According to PBE0, tantalum oxide (Ta$_2$O$_5$) (#59) has a calculated direct gap E$_g$,dir of 5.047 eV. When Ta2O5 (Amm2) is measured, the band gap is 4.0 eV (powder, diffuse reflectance).
At the HSE06 level, ordered Mo$_{0.5}$W$_{0.5}$S$_2$ (#187) ((0001) biaxial strain, ε = +1%) shows a calculated direct gap E$_g$,dir of 1.869 eV. Measurements on unstrained Mo0.5W0.5S2 (alloy, P63/mmc) find a smallest direct gap of 1.85 eV (photoluminescence).
At the HSE06@PBE level, ordered In$_{0.375}$Ga$_{0.625}$P (#156) shows a calculated direct gap E$_g$,dir of 1.339 eV.
According to PBE0@PBE, lead calcium hafnium oxide (PbCaHf$_2$O$_6$) (#123) has a calculated direct gap E$_g$,dir of 5.391 eV.